Formula, Space group, System, measured, Theory, Remark, Result
La2CoNiO6, R-3, -, -, DFT (PBEsol), doubtful, volume per atom 11.0 A^3/atom
SrLi2GeS2Se2, C2, ε_biax = +2% in the (001) plane, -, DFT (PBEsol), -, total (electronic + ionic) dielectric constant 10.9
HfTiMnCo, P4mm, -, -, OFR2, -, density of electronic states g(E) within roughly 0.2 eV on either side of the Fermi level 0.494 states/eV per atom; mean carrier speed at the Fermi energy 2.979 10⁵ m/s
As2OSeS, P1, "biaxially strained by -2.4% in the (010) plane, cell otherwise fixed", -, PET-MAD-S 1.6+D3(BJ) (machine-learned potential), -, strain energy 3.756 meV per atom; direction-averaged in-plane stress σ_ip (positive for tension) -1.242 GPa
Rh3Al5, Fmm2, -, -, BLYP, doubtful: it includes the strain energy of another functional's geometry, heat of formation -0.69 eV per atom
ZnS, P63mc, -, "volume = 19.78 Å³/atom (16-layer polytype, diffraction)", PET-OMAD-S (machine-learned potential), -, volume per atom 19.2 A^3/atom
RbKCa2As2, P4mm, -, -, DFT (r2SCAN), -, heat of formation -1.04 eV per atom
MgTiO3, R32, -, MgTiO3 (R-3): formation enthalpy = -3.2619 eV/atom, DFT (PBEsol), -, heat of formation -2.82 eV per atom
MgSc2O, R3m, -, -, DFT (PBEsol), -, θ_D from the mean sound velocity 343.6 K
Ba2AgCuBi2, P-6m2, -, -, MACE-MPA-0 (machine-learned potential), without LO-TO splitting, highest optical phonon frequency at Γ 131 cm⁻¹
AlCoRhNi, Pmmm, -, -, hybrid DFT (HSE06), doubtful, largest normal-mode wavenumber at the simulation cell's Brillouin-zone center 340.9 cm⁻¹
HfGeO4, P21212, -, -, hybrid DFT (HSE06), -, computed lowest direct bandgap 4.959 eV
Cu2TeBr6, R-3, -2.4% uniaxial strain along [1-100], -, HSE06+D3, -, computed E_g 2.47 eV
ScAgZnAl, F-43m, ε_biax = +3% in the (001) plane, -, DFT (PBEsol), "doubtful: the average over energy may be far from the value at the Fermi level itself, and can even change the other way", density of electronic states g(E) within roughly 0.2 eV on either side of the Fermi level 0.327 states/eV per atom
CuCd2GaTe4, I-4, -, -, HSE12s, -, computed lowest direct bandgap 1.397 eV; reciprocal of the direction-averaged inverse hole effective mass 0.219 mₑ; isotropic shear modulus μ (Hill approximation) 19.77 GPa; polycrystalline Young's modulus (Hill) 51.69 GPa; elastic stiffness constant C11 62.35 GPa; elastic stiffness constant C12 36.79 GPa
CaMgPt2O6, R3, -, -, DFT (PBEsol), doubtful, total (electronic + ionic) dielectric constant 14.9